First-principles data

| Formula | Symmetry | System | experimental value | Functional | Result |
|---|---|---|---|---|---|
| W₅Mo₄Re₃C₁₂ (tungsten molybdenum rhenium carbide) | Amm2 | - | - | r2SCAN | G-modulus 297 GPa; modulus of elasticity in tension 715 GPa |
| Ba₂BiAlTe₃Se₂ | Pnma | - | - | r2SCAN | heat of formation -1.34 eV atom⁻¹ |
| Fe₂O₃ (iron oxide) | Pna2₁ | - | Fe2O3 (Pna21): ordered moment = 3.7 μB (nanostructure, for Fe, neutron powder diffraction at 200 K), saturation moment per atom = 0.09378 μB (nanostructure, 5 K, SQUID magnetometry) | r2SCAN+U | largest local moment 3.90 μB; magnetisation μ0M 0.00 T; energy change from FM to the most stable non-FM ordering -234 meV per magnetic atom |
| ordered KIn₀.₅Ga₀.₅Sn₂ | P2₁ | (101̄) slab | - | r2SCAN+rVV10 | surface energy γ 0.53 J m⁻² |
| BeP₂ (beryllium phosphide) | I4₁/a | - | - | r2SCAN | V/N 15.8 A^3/atom |
| LiCaPO₄ | P31c | - | - | r2SCAN | G-modulus 42 GPa; modulus of elasticity in tension 96 GPa |
| Sm3AlGeS7 | P63 | - | - | HSE06 | heat of formation -1.73 eV atom⁻¹ |
| Al₅C₃N | P6₃/mmc | - | - | r2SCAN | G-modulus 124 GPa; modulus of elasticity in tension 303 GPa |